Calculated properties

r²SCAN run on tetragonal Be4ZnSe5 (space group I-4m2, no. 119) (remark: without LO-TO splitting) finished: highest zone-center phonon frequency = 589 cm-1
r²SCAN run on MgZnSe2 (space group R3m), at 3 GPa finished: theoretical smallest direct gap = 2.428 eV
r²SCAN run on Al4GaN5 (space group Immm), -1.2% biaxial strain in the (001) plane finished: static dielectric constant = 20.0
GGA-PBEsol run on triclinic ScBi2SbS6 (space group P1, no. 1), under uniaxial strain of +2.4% in the [001] direction finished: energy relative to the unstrained cell = 2.097 meV/atom, uniaxial stress, positive in tension = 1.112 GPa
r²SCAN+D3(BJ)-ATM run on SrCu2SiS4 (space group I-42m), +1.2% biaxial strain in the (001) plane finished: lowest optical phonon at the zone centre (negative if imaginary) = 51.67 cm⁻¹, mean electronic relative permittivity = 6.414, long-wavelength refractive index (mean over directions) = 2.533
LDA run on orthorhombic TiZr3 (space group Pmm2, no. 25) (remark: doubtful) finished: mean Fermi velocity = 2.460 10⁵ m/s
PET-OMat-S (machine-learned potential) run on orthorhombic MoWGe4 (space group Cmmm, no. 65), under 3 GPa finished: volume = 15.1 Å³/atom
GGA-PBEsol run on tetragonal SrPtMg2Si (space group I4mm, no. 107) finished: formation energy = -0.59 eV/atom
MACE-MPA-0 (machine-learned potential) run on orthorhombic Y4OS3 (space group Cmmm, no. 65) finished: lowest optical phonon at the zone centre (negative if imaginary) = 83.31 cm⁻¹
r²SCAN+D3(BJ) run on rhombohedral Al6WO12 (space group R-3, no. 148) (remark: doubtful) finished: mean electron effective mass = 6.55 m_e
HSE run on hexagonal TiSn (space group P6_3/mmc, no. 194) finished: volume = 22.0 Å³/atom
rev-vdW-DF2 run on trigonal TiPt2Se6 (space group P-3m1, no. 164), under 2 GPa finished: density of states within about 0.2 eV of the Fermi level = 0.277 states/eV per atom
HSE run on monoclinic Ca2VN3 (space group C2/c, no. 15) finished: volume = 14.2 Å³/atom
r²SCAN+D3(BJ)-ATM run on Gd2S3-type Y2O3 finished: mean electronic relative permittivity = 4.393, long-wavelength refractive index (mean over directions) = 2.096; vs expt.: Y2O3 (Ia-3): electronic permittivity = 3.64; Y2O3 (cubic, Ia-3): refractive index = 1.93 (at 589 nm)
GGA-PBEsol run on monoclinic ScSbS2 (space group C2/c, no. 15) finished: theoretical band gap = 0.00 eV
mBEEF run on cubic Ta2WCo (space group Fm-3m, no. 225), constrained to the Ta2WRu lattice finished: net magnetic moment = 0.31 μB/atom
r²SCAN run on ScCdPt4 (space group F-43m) finished: density of states within about 0.2 eV of the Fermi level = 0.361 states/eV per atom
HSE run on tetragonal V3Mn2Pd (space group P4/mmm, no. 123) finished: volume = 12.4 Å³/atom
r²SCAN run on rhombohedral BaGeO3 (space group R-3, no. 148), +1% isotropic strain within the (11-20) plane finished: lowest optical phonon at the zone centre (negative if imaginary) = 87.84 cm⁻¹, mean electronic relative permittivity = 3.841, long-wavelength refractive index (mean over directions) = 1.960; vs expt.: unstrained BaGeO3 (hexagonal): refractive index = 1.678 (at 589 nm, least principal value)
r²SCAN+rVV10 run on rhombohedral MgZn3Te4 (space group R3m, no. 160) finished: volume = 29.4 Å³/atom
HSE06+D3(BJ) run on Mg2V2I3Br5 (space group Cm) (remark: not the ground state) finished: formation energy = -1.63 eV/atom
optB88-vdW run on orthorhombic Na2InGaH4 (space group Amm2, no. 38) finished: theoretical band gap = 0.81 eV
LAK run on Zn2Ge2Bi3As (space group C2), on the lattice of Zn2Sn2Bi3As finished: density of states within about 0.2 eV of the Fermi level = 0.056 states/eV per atom
CAM-B3LYP run on tetragonal BiVO4 (space group I4_1/a, no. 88), constrained to the InVO4 lattice (remark: without LO-TO splitting) finished: highest zone-center phonon frequency = 958 cm-1; vs expt.: unstrained BiVO4 (C2/c): highest zone-centre phonon = 831 cm⁻¹ (295 K, Raman scattering)
r²SCAN+rVV10 run on cubic ScHfRuNi (space group F-43m, no. 216) finished: density of states within about 0.2 eV of the Fermi level = 0.652 states/eV per atom, mean Fermi velocity = 4.636 10⁵ m/s
GGA-PBEsol run on ZrInSn2 (space group P4/mmm) finished: lowest optical phonon at the zone centre (negative if imaginary) = 48.51 cm⁻¹
r²SCAN0 run on monoclinic SiGeO4 (space group Cc, no. 9), +1.6% isotropic strain within the (001) plane finished: theoretical smallest direct gap = 7.796 eV
MACE-MPA-0+D3(BJ) (machine-learned potential) run on rhombohedral Sr3Bi2Se6 (space group R-3m, no. 166) finished: formation energy = -1.36 eV/atom
HSE run on cubic MgTiRhAl (space group F-43m, no. 216) finished: theoretical band gap = 1.12 eV
GGA-PBEsol run on rhombohedral In2Ga2Al3P7 (space group R3m, no. 160) finished: bulk modulus = 79 GPa
GGA-PBEsol run on Ba2Ta2Se2OF2 (space group I4/mmm) finished: elastic constant C33 = 94.54 GPa, elastic constant C44 = 42.36 GPa, Poisson's ratio (Hill average) = 0.280, longitudinal speed of sound in a polycrystal = 4.165 km/s, transverse speed of sound in a polycrystal = 2.303 km/s, elastic Debye temperature = 286.7 K
r²SCAN run on cubic LaRu (space group Pm-3m, no. 221) finished: volume = 22.4 Å³/atom